Computed values

| crystal | space group | case | experimental value | method | result |
|---|---|---|---|---|---|
| monoclinic ordered Cd0.6Zn0.4Te | Cm, no. 8 | (010)-oriented surface, 6.7 Å film | Cd0.6Zn0.4Te (alloy, F-43m): band gap 1.84 eV (film, 4.5 K, exciton photoluminescence plus binding energy) | HSE06 | calculated minimum vertical band gap 2.376 eV |
| NaO | Cmce | (110) surface, 10.7 Å film | - | HSE06 | calculated minimum vertical band gap 3.249 eV |
| orthorhombic ScOBr | Pmmn, no. 59 | 2D slab, 2 layers | - | HSEsol | calculated minimum vertical band gap 4.864 eV; directional harmonic mean hole mass ⟨1/mh*⟩⁻¹ 1.034 m₀ |
| rhombohedral YAlCO | R-3m, no. 166 | - | - | r2SCAN | calculated minimum vertical band gap 1.423 eV |